{"formula": "Sn2GeS2Se4", "sg": "#8", "case": "two-dimensional crystal, 1 layer", "xc": "DFT-LDA", "remark": "doubtful", "IP [eV]": 5.78}
{"formula": "Hf2Te3S3", "case": "neutral vacancy on the Hf sublattice (site 1 of 2) in a sheet, 32-atom cell", "xc": "WC", "DOS near EF (about ±0.4 eV) [states/eV per atom]": 0.170}
{"formula": "WTa2Si6", "sg": "#21", "xc": "PET-OMAD-S (machine-learned potential)", "remark": "without LO-TO splitting", "maximum zone-center phonon frequency (no LO-TO splitting) [cm-1]": 411}
{"formula": "FeB-type HfSi", "xc": "DFT (PBEsol)", "a-axis lattice constant [Å]": 6.828, "b-axis lattice constant [Å]": 3.758, "lattice parameter c [Å]": 5.201, "density [g/cm^3]": 10.28, "average nearest-neighbor distance [Å]": 2.568, "minimum atomic pair distance r_min [Å]": 2.450, "observed": "a = 6.889, b = 3.772, c = 5.223 Å (diffraction, on the paper's own axes), density 10.27 g/cm³ (FeB type)"}
{"formula": "TiHf2C3", "sg": "#71", "case": "(001) surface plane, 4.8 Å film", "xc": "DFT (PBEsol)", "average nearest-neighbor distance [Å]": 2.188, "z_max − z_min of the slab's atomic positions [Å]": 3.022, "minimum atomic pair distance r_min [Å]": 2.178}
{"formula": "InGaN2", "sg": "Cm", "case": "(010) surface, 8.4 Å film", "xc": "PW91", "CBM depth below vacuum [eV]": 4.55}
{"formula": "SnBiSbTe4", "case": "neutral Bi-on-Sb antisite in a sheet, 28-atom cell", "xc": "DFT (PBEsol)", "IP [eV]": 4.98}
{"formula": "Zr3GeO8", "sg": "I-42m", "xc": "MACE-MPA-0 (machine-learned potential)", "cell volume per atom [Å³/atom]": 11.4, "observed": "volume 10.91 Å³/atom (diffraction)"}